Computed values

1. Pd2LiSb (space group Fm-3m): PET-OMat-S (machine-learned potential) cell volume per atom 16.2 Å^3/atom
2. Au: SCAN cell volume per atom 17.4 Å^3/atom [expt.: volume 16.96 Å³/atom (diffraction)]